Within BLYP, AgGdGe (P-62m, #189) is found to have a net magnetization of 2.33 μ_B/atom.
Within PBE, Sc3CrO6 (R-3) (remark: in its own antiferromagnetic order) is found to have a net magnetization of 0.00 μ_B/atom.
Within vdW-DF3-opt2, Ti$_{2}$Na$_{2}$Sb$_{2}$O (I4/mmm, #139) is found to have a net magnetization of 0.00 μ_B/atom.
Measurements on EuCd2P2 (P-3m1) find a saturation moment per atom of 1.38 μB (trigonal CaAl2Si2-type, 1.8 K, magnetometry). EuCd2P2 (P-3m1) was studied in r2SCAN+D4, where its net magnetization equals 1.40 μ_B/atom.